Simulation summary

Calculations on the (100) surface of Sn2MnTe4 in C2/m (13.5 Å film) with HSEsol yield a theoretical electronic band gap of 0.0 eV. With PBEsol+DMFT, we obtain for the (10-10) hexagonal Mg6MnGa2 surface in P-62m (20.8 Å thick) (remark: not the ground state) a theoretical electronic band gap of 0.0 eV. Calculations on the (001) monoclinic EuGa surface in C2/m (5.2 Å thick) with r2SCAN yield a theoretical electronic band gap of 0.0 eV. Calculations on triclinic Al3GaS2Se4 in P1 with HSE06 yield a theoretical electronic band gap of 3.0 eV. Calculations on the (100) tetragonal PbClI surface in P4/nmm (11.8 Å thick) with r2SCAN yield a theoretical electronic band gap of 2.9 eV. Calculations on cubic La3CSb in Pm-3m with HSE06 yield a theoretical electronic band gap of 0.0 eV. Calculations on the (101) tetragonal Zr4CoPt surface in P4/mcc (4.1 Å thick) with HSE06 yield a theoretical electronic band gap of 0.0 eV. With evGW0@r²SCAN, we obtain for SrO in P42/mnm a theoretical electronic band gap of 3.9 eV. Measurements on SrO (Fm-3m) find a band gap of 5.7 eV.